Computed values

Q: What does GGA-PBE give for a (100)-oriented surface of ordered Sr0.5Ca0.5TiO3 in I-42m (5.5 Å film)?
A: The VBM depth below vacuum is 5.6 eV.

Q: What does GGA-PBEsol give for a (11-20)-oriented surface of Si2CGe in P3m1 (6.8 Å film)?
A: The VBM depth below vacuum is 4.5 eV.

Q: What does WC give for the (010) surface of marcasite-type OsP2 in Pnnm (11.8 Å film)?
A: The VBM depth below vacuum is 5.4 eV.

Q: What does DFT-LDA give for the (11-20) surface of Be2Cd2HgTe5 in R3m (8.6 Å film)?
A: The VBM depth below vacuum is 5.4 eV.

Task: estimate the PBE+D3(BJ) result for a free-standing 2D crystal of 1T-hafnium disulphide (5 layers).
Answer: VBM depth below vacuum 6.2 eV

Task: estimate the r2SCAN+rVV10+SOC result for a (111)-oriented surface of fluorite-type strontium dichloride (4.0 Å film).
Answer: VBM depth below vacuum 7.6 eV

Task: estimate the GGA-PBEsol result for a (11-20)-oriented surface of BiSb3 in R3m (6.6 Å film).
Answer: VBM depth below vacuum 4.5 eV

Task: estimate the rSCAN result for a (100)-oriented surface of Al2InPAs2 in Imm2 (4.1 Å film).
Answer: VBM depth below vacuum 5.8 eV

Task: estimate the PBE+D3(BJ) result for a sheet of Ga2TeSe in P63mc (2 layers) (remark: doubtful).
Answer: VBM depth below vacuum 4.8 eV

Q: What does GGA-PBEsol give for a thin (110)-oriented layer of titania (about 12 Å thick)?
A: The VBM depth below vacuum is 6.8 eV.

Q: What does r2SCAN+rVV10 give for a free-standing 2D crystal of ordered W0.5Mo0.5Te2 in Pmmn (4 layers)?
A: The VBM depth below vacuum is 4.9 eV.

Q: What does HSE06@PBE give for a (010)-oriented surface of ZnHgCdTe3 in Imm2 (9.2 Å film)?
A: The VBM depth below vacuum is 5.6 eV.

Task: estimate the r²SCAN result for a (100)-oriented surface of ZnMg5O6 in C2/m (12.7 Å film).
Answer: VBM depth below vacuum 5.2 eV

Task: estimate the revTPSS result for a (110)-oriented surface of zinc-blende indium(III) phosphide (12.6 Å film).
Answer: VBM depth below vacuum 5.2 eV
Experiment gives it an ionisation energy of 5.85 eV ((110) face, photoemission).

Q: What does HSE06@PBE give for a free-standing 2D crystal of Pb2CdBr6?
A: The VBM depth below vacuum is 7.5 eV.

Task: estimate the r2SCAN+D3(BJ) result for a free-standing 2D crystal of CdGeBr6 in R3 (2 layers).
Answer: VBM depth below vacuum 7.2 eV